Crystal	Symmetry	Case	Theory	Result	experiment
cubic ordered Mg0.75Zn0.25O	Pm-3m	-	SevenNet-0 (machine-learned potential)	arithmetic mean of the Voigt and Reuss shear moduli 81.50 GPa; E_VRH 206.8 GPa; elastic stiffness constant C11 234.8 GPa; elastic stiffness constant C12 106.4 GPa; elastic stiffness constant C44 95.60 GPa; isotropic Poisson ratio (VRH) 0.269	-
Mo3Cr3Si2	R32	-3% uniaxial strain along [0001]	DFT (PBE)	density of states N(E) averaged over approximately E_F ± 0.2 eV 0.655 states/eV per atom; E(ε) − E(0) 12.63 meV/atom; uniaxial tensile stress (negative in compression) -10.20 GPa	-
monoclinic IrPt2NiSi4	Pm	+3% (100) biaxial strain, out-of-plane dimension fixed	DFT (r2SCAN)	density of states N(E) averaged over approximately E_F ± 0.2 eV 0.256 states/eV per atom	-
rhombohedral Al2NP	R3m	+2.4% (0001) biaxial strain, out-of-plane dimension fixed	DFT (PBEsol)	average in-plane stress (σ_xx + σ_yy)/2 (tensile > 0) 5.383 GPa	-
c-hafnium dioxide	-	-	PBE0@PBE	calculated band gap 6.3 eV	HfO2 (monoclinic, P21/c): band gap 6.0 eV (approximate)
monoclinic Pb2SiSe4	P21/c	-	PET-OMAD-S (machine-learned potential)	cell volume per atom 28 Å3/atom	volume 27.97 Å³/atom (diffraction)
cubic Cr6SiAs	Pm-3	-	MACE-MPA-0 (machine-learned potential)	cell volume per atom 12 Å3/atom	-
orthorhombic TiVGe2Si2	F222	-	PET-OMAD-S (machine-learned potential)	arithmetic mean of the Voigt and Reuss shear moduli 107.7 GPa; E_VRH 258.1 GPa; isotropic Poisson ratio (VRH) 0.198; v_L (polycrystal) 6.933 km s⁻¹; shear sound speed (polycrystalline) 4.255 km s⁻¹; elastic Debye temperature θ_D 580.6 K	-
rhombohedral TiAl3O6	R3	ε_biax = +2.25% in the (0001) plane	DFT (PBEsol)	a 4.997 Å; unit cell dimension c 13.05 Å; ρ 3.967 g/cc; average nearest-neighbor distance ⟨d_NN⟩ 1.910 Å; minimum first-shell distance around O 1.885 Å; longest O–X distance (X = first-shell neighbor) 2.124 Å	-
Mg2Pb	Fm-3m	-	DFT (PBE)	cell volume per atom 28 Å3/atom	volume 26.38 Å³/atom (293 K, diffraction)
trigonal RuCo2Si6	P-3m1	-1.5% [0001] uniaxial strain	DFT (PBEsol)	density of states N(E) averaged over approximately E_F ± 0.2 eV 0.365 states/eV per atom; E(ε) − E(0) 1.953 meV/atom; uniaxial tensile stress (negative in compression) -3.003 GPa	-
hexagonal Ti3Co3GeSi2	P-62m	-	MACE-MPA-0 (machine-learned potential)	elastic stiffness constant C44 115.8 GPa; isotropic Poisson ratio (VRH) 0.316; v_L (polycrystal) 6.738 km s⁻¹; shear sound speed (polycrystalline) 3.494 km s⁻¹; elastic Debye temperature θ_D 491.7 K	-